First-principles data

Compound  Symmetry  Case  Method  Remark  Result  observed
ZnCdMg2O4  P3m1, trigonal  biaxially strained by -1.2% in the (0001) plane  rSCAN  -  calculated smallest direct gap 1.187 eV  -
Zr3RhFe2Al3  P-62m  -  MACE-MPA-0 (machine-learned potential)  -  elastic constant C44 77.22 GPa; Poisson's ratio (Hill average) 0.350; longitudinal speed of sound in a polycrystal 5.146 km/s; transverse speed of sound in a polycrystal 2.470 km/s; elastic Debye temperature 325.3 K  -
PdPt2Ni2Ru  P4/mmm, tetragonal  biaxially strained by -2% in the (001) plane  HSEsol  -  net moment 0.5 μB/atom  -
AlGaNSb  Pmn2_1, orthorhombic  -  r2SCAN+D3(BJ)  doubtful: the cell's symmetry or starting geometry may have kept it from a lower structure  lattice constant b 9.108 Å; lattice constant c 5.238 Å; density 5.169 g/cm³  -
BiInSe2  C2/c, monoclinic  -  DFT (PBEsol)  -  energy of formation -0.3 eV/atom  -
Al2GaIn3Sb6  Cm, monoclinic  Cm ordering, 67% unlike pairs  PET-MAD-S 1.6 (machine-learned potential)  -  energy of formation -0.2 eV/atom  -
C6H8N2O2  P2_1/c, monoclinic  1.5 GPa  HSE06+D3(BJ)  -  lowest optical phonon at the zone centre (negative if imaginary) 55.98 cm⁻¹  -
In3VTi4  I4/mmm, tetragonal  -  HSE06 hybrid DFT  -  calculated band gap 0.0 eV  -
MnCo2Al3  I4/mmm  -  r2SCAN meta-GGA  doubtful  net moment 0.4 μB/atom  -
ordered Ta0.5Nb0.5Mo  Pmmm, orthorhombic  -  HSE06 hybrid DFT  -  density of states within about 0.2 eV of the Fermi level 0.616 states/eV per atom; mean Fermi velocity 7.213 10⁵ m/s  -
K2PbCd2Te4  C2/m  +2% uniaxial strain along [100]  HSE06 hybrid DFT  -  volume 37 Å³/atom  -
Mo2CrNbC2N2  P-3m1, trigonal  +1.5% strain applied along the [11-20] axis  r2SCAN meta-GGA  -  volume 10 Å³/atom  -
Ni2PdCu3Fe6  P4/mmm, tetragonal  biaxially strained by -2.25% in the (001) plane  DFT (PBEsol)  -  lattice constant a 2.471 Å; lattice constant c 22.14 Å; density 9.205 g/cm³; mean distance to the nearest neighbour 2.471 Å; shortest distance from Ni to its first shell of neighbours 2.471 Å; longest distance from Ni to its first shell of neighbours 2.479 Å  -
Ag5Mg3  C2/m  -  HSE06 hybrid DFT  -  volume 18 Å³/atom  -
Ti5C3P2  R-3m  -  PET-OMAD-S (machine-learned potential)  -  shear modulus (Hill average) 128.5 GPa; Young's modulus (Hill average) 316.2 GPa; elastic constant C11 315.5 GPa; elastic constant C12 113.1 GPa; elastic constant C13 138.5 GPa; elastic constant C33 355.4 GPa  -
Pd2Se3  R-3m, rhombohedral  at the lattice parameters of Pd2Te3  SG4  -  density of states within about 0.2 eV of the Fermi level 0.417 states/eV per atom  -
Cu2DySi2  I4/mmm, tetragonal  +2% strain applied along the [001] axis  DFT (PBEsol)  doubtful: the run may have ended in a false, metastable or unconverged electronic or spin state  net moment 0.9 μB/atom  -
ZnHf4C3  P6_3/mmc, hexagonal  -  MACE-MPA-0 (machine-learned potential)  -  energy of formation -0.8 eV/atom  -
Mg5Pd4Ni  P4/mmm  -  HSE06 hybrid DFT  doubtful  density of states within about 0.2 eV of the Fermi level 0.250 states/eV per atom  -
TeO2  P42/mbc  -  r2SCAN+D3(BJ)  -  onset of strong absorption (10 per μm) 4.039 eV; reflectance at 589 nm 14.71 %; refractive index at 589 nm 2.244; extinction coefficient at 589 nm 0.000; refractive index at 193 nm 2.038; extinction coefficient at 193 nm 1.566  TeO2 (P41212): refractive index 2.27 (at 633 nm)
Rb2CsNbO4  I-42m  -  r2SCAN meta-GGA  -  mean electron mass 0.53 m_e  -
In3Cs  I-4m2, tetragonal  -1.5% strain applied along the [001] axis  r2SCAN meta-GGA  -  volume 36 Å³/atom  unstrained In3Cs (I-4m2): volume 34.77 Å³/atom (diffraction)
AlInZn4O7  P6_3/mmc, hexagonal  -  WC  doubtful: it includes the strain energy of another functional's geometry  energy of formation -1.8 eV/atom  -
Ag3Mn  P4/nmm, tetragonal  -  DFT (PBEsol)  -  volume 16 Å³/atom  -
VAu3S3Te  R3m, rhombohedral  -  DD-RSH-CAM  -  calculated band gap 1.3 eV  -
FeWV2  Fm-3m, cubic  -  HSE06 hybrid DFT  -  lowest optical phonon at the zone centre (negative if imaginary) 239.4 cm⁻¹  -
Sr4PBiS  I4mm, tetragonal  3 GPa  r2SCAN meta-GGA  doubtful  mean electron mass 0.32 m_e  -
ReTa4Se10  Cm, monoclinic  -  rVV10  -  energy of formation -0.7 eV/atom  -
ordered TaW0.2Mo0.8  P4/mmm, tetragonal  -  r2SCAN meta-GGA  -  lattice constant a 3.215 Å; lattice constant c 16.13 Å; density 14.66 g/cm³; mean distance to the nearest neighbour 2.785 Å  -
C14H16Cl2N2O6  P-1, triclinic  -  DD-RSH-CAM  -  calculated smallest direct gap 4.327 eV  -
Cu7Sb  Fm-3m, cubic  -  GFN1-xTB (tight binding)  -  volume 14 Å³/atom  -
SrBaNaO6At  F-43m, cubic  -  MN15-L  doubtful  hole mass (harmonic mean over directions) 1.493 m_e  -